SnSi<sub>5</sub> (space group #44)
functional: PBEsol
volume: 22.1 Å3/atom

ordered Ta<sub>0.75</sub>Nb<sub>0.25</sub>C (space group #47)
functional: LAK
N(E) within ~0.4 eV of E<sub>F</sub>: 0.290 states/eV per atom

ScIn3N4 (space group P-43m), C substituting for N, 1 in 16
functional: PBEsol
lattice parameter a: 4.962 Å
average bond length at the dopant site (4 nearest neighbors): 2.188 Å
atomic volume change ΔΩ/Ω<sub>0</sub>: 0.635 %

AlWMo (space group #107), (100)-oriented surface, t<sub>film</sub> = 6.5 Å
functional: PBEsol
vacuum work function: 4.10 eV

BaSrF4 (space group R-3m), (11-20) surface, 8.6 Å film
functional: LDA
electron affinity: 1.24 eV

Ge<sub>2</sub>Sb<sub>2</sub>Se<sub>2</sub>S<sub>3</sub> (space group #8)
functional: SevenNet-0 (machine-learned potential)
E<sub>f</sub>: -0.21 eV atom⁻¹

Ga5AlSb6 (space group Cm)
functional: PBE+D3(BJ)
remark: doubtful: it includes the strain energy of another functional's geometry
E<sub>f</sub>: -0.11 eV atom⁻¹

ordered W<sub>0.5</sub>Mo<sub>0.5</sub>S<sub>2</sub> (space group #6), free-standing 2D crystal, 1-layer slab
functional: optB88-vdW
calculated minimum direct band gap: 1.708 eV
measured: bulk W0.5Mo0.5S2 (alloy, 2H, P63/mmc): smallest direct gap 1.94 eV (80 K, reflectance spectroscopy)